antifluorite Li2Te (space group Fm-3m); GGA-PBEsol; average volume per atom 22.3 Å^3/atom; vs experiment: volume 22.93 Å³/atom (diffraction)
SnSi3 (space group P3m1), -2% biaxial strain in the (0001) plane; PET-MAD-S 1.6 (machine-learned potential); average volume per atom 22.8 Å^3/atom
2H-SnS₂, +1.6% isotropic strain within the (0001) plane; PBE+D3; average volume per atom 23.9 Å^3/atom
NbP (space group I4₁md, #109), P = 6 GPa; PET-OMAD-S (machine-learned potential); average volume per atom 15.1 Å^3/atom
ordered Hg₀.₅Zn₀.₅Se (space group R3m, #160); GGA-PBEsol; average volume per atom 25.6 Å^3/atom
LiF, P = 5 GPa; GGA-PBE; average volume per atom 7.9 Å^3/atom; vs experiment: LiF (Fm-3m) at ambient pressure: volume 8.17 Å³/atom (diffraction)
Cu3Au-type Cu₃Pd; GGA-PBE; average volume per atom 13.0 Å^3/atom; vs experiment: volume 12.56 Å³/atom (diffraction)
wurtzite SiC, +1.5% isotropic strain within the (0001) plane; EDIP (force field); average volume per atom 10.6 Å^3/atom; vs experiment: unstrained SiC (P63mc): volume 10.34 Å³/atom (diffraction)
zinc-blende GaSb (space group F-43m); PET-OMAD-S (machine-learned potential); average volume per atom 28.5 Å^3/atom
CuPt-ordered InP₀.₅As₀.₅ (space group R3m, #160); GGA-PBE; average volume per atom 27.9 Å^3/atom
NbZrCN (space group I4₁md, #109); GGA-PBE; average volume per atom 11.9 Å^3/atom
Ta₃VN₄ (space group P6̄m2, #187); PET-OMAD-S (machine-learned potential); average volume per atom 10.1 Å^3/atom
rock-salt ScSb (space group Fm3̄m, #225); SevenNet-0 (machine-learned potential); average volume per atom 25.8 Å^3/atom; vs experiment: volume 25.05 Å³/atom (diffraction)
face-centered cubic Hf; r²SCAN; average volume per atom 22.4 Å^3/atom; vs experiment: Hf (P63/mmc): volume 22.38 Å³/atom (diffraction)
RuHfN (space group P3m1, #156); PW91; average volume per atom 13.6 Å^3/atom
AlGaP2 (space group P-4m2); GFN1-xTB (tight binding); average volume per atom 21.9 Å^3/atom